First-principles data

Ta<sub>4</sub>AlC<sub>3</sub> MAX phase by vdW-DF3-opt2 → average volume per atom 13 Å^3/atom; vs experiment: volume = 12.64 Å³/atom (293 K, diffraction)